Within N12, PbLa2CaO6 (space group R-3, no. 148) is found to have a harmonic mean of the directional hole effective masses of 1.371 m₀.
Within MACE-MPA-0 (machine-learned potential), In2Al5As6Bi (space group R3m, no. 160) is found to have a lowest zone-centre optic mode frequency (negative when imaginary) of 21.23 cm-1.
Within AM05, NaO2I (space group C2/c, no. 15) is found to have a harmonic mean of the directional hole effective masses of 2.823 m₀.
Within HISS, ordered MnAl0.5In0.5 (space group P4/mmm, no. 123) (remark: doubtful) is found to have a stiffness matrix element C44 of 21.67 GPa, an isotropic Poisson ratio (VRH) of 0.285, a longitudinal wave speed c_L in a polycrystal of 4.355 km/s, a transverse acoustic velocity v_T in polycrystalline form of 2.386 km/s and a Debye temperature Θ_D from the average sound velocity of 299.2 K.
NaBa2Sr2B3N6 (space group Fmmm) was studied in HSE06 hybrid DFT, where its electron effective mass equals 0.39 m₀.
Within PET-MAD-S 1.6+D3(BJ) (machine-learned potential), Ga5In3Se5S3 (space group P3m1, no. 156) (at 1 GPa) is found to have a volume of 24.3 Å^3/atom.
CoRu7 (space group Fm-3m, no. 225) ((001) in-plane biaxial strain of +1.6%, no out-of-plane cell relaxation) was studied in HSE06 hybrid DFT, where its average DOS within approximately ±0.2 eV of the Fermi level equals 0.825 states/eV per atom, its strain energy per atom equals 15.92 meV/atom and its average of the two in-plane principal stresses (tension taken as positive) equals 11.73 GPa.
Within optB86b-vdW, Lu2C3N6 (space group C2/m, no. 12) is found to have a computed band gap of 2.43 eV.
Ce3Ni2B2N3 (space group I4/mmm) (+1% biaxial strain in the (001) plane, other dimensions held) was studied in PET-OMat-S (machine-learned potential), where its strain energy per atom equals 2.846 meV/atom and its average of the two in-plane principal stresses (tension taken as positive) equals 3.448 GPa.
Al2Ti (space group P6_422, no. 181) was studied in HSE06 hybrid DFT, where its formation energy from the elements equals -0.13 eV per atom.
Within HSE06 hybrid DFT, Sn2Rh (space group Cmce, no. 64) ((010) plane strained biaxially by +2%) is found to have a computed band gap of 0.00 eV. Experimentally, unstrained Sn2Rh (C16, I4/mcm) has a band gap of 0 eV (a metal, no gap).
Ga2InNAs2 (space group P3m1) was studied in GGA-PBEsol, where its average DOS within approximately ±0.4 eV of the Fermi level equals 0.157 states/eV per atom.
Within vdW-DF-cx, GaAlCu3NiHf2 (space group P3m1, no. 156) ((0001) plane strained biaxially by +2.25%) is found to have an average DOS within approximately ±0.4 eV of the Fermi level of 0.434 states/eV per atom.
ordered Mg0.6Hg0.4Se (space group I-4m2, no. 119) ((001) plane strained biaxially by +1.5%) was studied in GGA-PBEsol, where its electron effective mass equals 0.09 m₀.
C13H11Br2N2Sb (space group Cm, no. 8) ((001) plane strained biaxially by -0.8%) was studied in r2SCAN meta-GGA (remark: doubtful), where its electron effective mass equals 3.51 m₀.
Within HSE06 hybrid DFT, chalcopyrite silver thiogallate ([100] axis strained uniaxially by +3%) is found to have a unit-cell edge length c of 10.30 Å, a volumetric mass density of 4.596 g cm⁻³, a mean distance to the closest neighbouring atom of 2.363 Å, a shortest Ga–neighbor distance in the first coordination shell of 2.289 Å, a longest Ga bond length in the first coordination shell of 2.295 Å and an average strain perpendicular to the loading direction of -1.183 %. Measurements on unstrained AgGaS2 (I-42d) find c = 10.28 Å. Measurements on unstrained AgGaS2 (chalcopyrite, I-42d) find a density of 4.72 g/cm³ (X-ray).
Within TPSSh, MnSc2TeO8 (space group Cmmm, no. 65) ((010)-layered antiferromagnetic order) is found to have a largest local spin magnetic moment μ_spin of 2.854 μ_B and a median optical transition energy of 7.442 eV.
Within r2SCAN meta-GGA, Mo2WSi2C5 (space group P3m1, no. 156) is found to have an optical reflectivity at a wavelength of 589 nm of 41.43 %, a n at 589 nm of 2.714, a n at 193 nm of 1.915 and an extinction coefficient at 193 nm of 1.692.
LuSb2O4Cl (space group P4/mmm) was studied in r2SCAN meta-GGA, where its Debye temperature Θ_D from the average sound velocity equals 351.1 K.
Within HSE06 hybrid DFT, ZnHg3Se2Te2 (space group R3m, no. 160) is found to have a computed band gap of 0.00 eV.
Within HSE06 hybrid DFT, MoHgF6 (space group P6_3/mmc, no. 194) is found to have a computed minimum direct band gap of 0.801 eV.
MnCu2SiS3Se (space group Cm, no. 8) (in the unit cell of Cu2CdSiS3Se) was studied in GGA-PBEsol, where its net magnetic moment μ equals 0.62 μ_B/atom.
Within r2SCAN meta-GGA, Cs2CrClBr5 (space group I4mm) (spins alternating (101) planes) (remark: doubtful: the cells may differ in a second way, such as a distortion that only some of them made, so their differences needn't come from the stated change) is found to have a largest local spin magnetic moment μ_spin of 2.963 μ_B and a ΔE vs. ferromagnetic start of 7.57 meV per Cr atom.
Zn2GeSiP4 (space group I-4, no. 82) was studied in r2SCAN meta-GGA, where its lattice parameter along the a axis equals 5.409 Å, its unit-cell edge length c equals 10.59 Å, its volumetric mass density equals 3.809 g cm⁻³ and its mean distance to the closest neighbouring atom equals 2.291 Å.
Within PET-MAD-S 1.6 (machine-learned potential), Al5Rh2Ti (space group Cm, no. 8) is found to have a volume of 15.0 Å^3/atom.
Al5InAs5Sb (space group Cm, no. 8) (uniaxial [010] strain of +1.6%, laterally clamped) was studied in GGA-PBEsol, where its strain energy per atom equals 2.253 meV/atom and its σ_uniaxial (tensile > 0) equals 1.825 GPa.
Within PET-OMat-S (machine-learned potential), trititanium aluminide (Ti3Al) (space group Pm-3n, no. 223) is found to have a G_VRH of 40.91 GPa, a Young's modulus E in the Hill approximation of 108.6 GPa, a stiffness matrix element C11 of 187.7 GPa, a stiffness matrix element C12 of 63.20 GPa, a stiffness matrix element C44 of 30.70 GPa and an isotropic Poisson ratio (VRH) of 0.327. Measurements on Ti3Al (P63/mmc) find a shear modulus of 59 GPa, a Young's modulus of 145 GPa (polycrystal, 298 K, stoichiometric binary) and a Poisson's ratio of 0.31 (polycrystal, 298 K).
Within vdW-DF-cx, TiNbAl6 (space group Cmme) is found to have an average DOS within approximately ±0.4 eV of the Fermi level of 0.312 states/eV per atom.
Within HSE06@PBE, KH2PO3S (space group Cm) (+2% biaxial strain in the (001) plane) is found to have a computed minimum direct band gap of 5.922 eV.
Within GGA-PBEsol, FeLa2LiO6 (space group R-3, no. 148) ([0001] axis strained uniaxially by +1.5%) (remark: not the ground state) is found to have a largest local spin magnetic moment μ_spin of 2.286 μ_B, a strain energy per atom of 1.459 meV/atom and a σ_uniaxial (tensile > 0) of 2.972 GPa.
NpNaKCl6 (space group Cm, no. 8) was studied in N12-SX, where its net magnetic moment μ equals 0.33 μ_B/atom.
Zn2CuRu (space group R-3m, no. 166) was studied in TPSS, where its computed band gap equals 0.00 eV.